ThPBr (R-3m) was studied in HSE06, where its calculated smallest valence-to-conduction band separation at the same k-point equals 1.84 eV.
In2AlAsSe3 (Cm) was studied in HSE06+D3, where its calculated smallest valence-to-conduction band separation at the same k-point equals 1.50 eV, its theoretical density equals 5.14 g/cm^3 and its formation energy with respect to competing phases equals 35 meV per atom.
RbI2 (P21/c) was studied in HSE06, where its calculated smallest valence-to-conduction band separation at the same k-point equals 2.37 eV.
Experimentally, LiIO3 (point group 6, P63) has a density of 4.5 g/cm³. Within HSE06+D3, LiIO3 (R-3) is found to have a calculated smallest valence-to-conduction band separation at the same k-point of 4.99 eV, a theoretical density of 4.47 g/cm^3 and a formation energy with respect to competing phases of 104 meV per atom.
Within HSE06, TlCu2ICl2 (P21/m) is found to have a calculated smallest valence-to-conduction band separation at the same k-point of 3.31 eV.
Within HSE06+D3, CdBeSiTe4 (I-4) is found to have a calculated smallest valence-to-conduction band separation at the same k-point of 1.57 eV and a theoretical density of 5.60 g/cm^3.
Within HSE06, Na5O(OH)3 (Cm) is found to have a calculated smallest valence-to-conduction band separation at the same k-point of 3.03 eV.
Within HSE06+D3, Zn2ZrTiN4 (Pc) is found to have a calculated smallest valence-to-conduction band separation at the same k-point of 4.13 eV, a theoretical density of 5.46 g/cm^3 and a formation energy with respect to competing phases of 59 meV per atom.
Within HSE06, gamma-Zn3(PO4)2 (P21/c) is found to have a calculated smallest valence-to-conduction band separation at the same k-point of 5.78 eV.
Within HSE06, Rb2TiF6 (P-3m1) is found to have a calculated smallest valence-to-conduction band separation at the same k-point of 7.23 eV.
Within r²SCAN+D4, ThTeIF (P21/m) is found to have a calculated smallest valence-to-conduction band separation at the same k-point of 1.50 eV.
In the lab, SnS2 (P-3m1) shows a smallest direct gap of 2.88 eV (CdI2 type (C6), direct transition, optical absorption). Within HSE06, 2H-SnS2 is found to have a calculated smallest valence-to-conduction band separation at the same k-point of 2.61 eV.
Experimentally, BiOI (P4/nmm) has a smallest direct gap of 1.94 eV (298 K, optical absorption). Within HSE06, matlockite-type BiOI is found to have a calculated smallest valence-to-conduction band separation at the same k-point of 2.64 eV.
NaGaAlF7 (Imma) was studied in r2SCAN, where its calculated smallest valence-to-conduction band separation at the same k-point equals 7.14 eV.
Measurements on ZnIn2S4 (hexagonal, P63mc) find a band gap of 2.5 eV (powder, 300 K, UV-Vis diffuse reflectance). cubic ZnIn2S4 was studied in HSE06, where its calculated smallest valence-to-conduction band separation at the same k-point equals 2.56 eV.
Experimentally, NaBiO3 (R-3) has a density of 6.5 g/cm³ (given as relative density). Within HSE06, ilmenite NaBiO3 (R-3) is found to have a calculated smallest valence-to-conduction band separation at the same k-point of 2.87 eV and a theoretical density of 6.47 g/cm^3.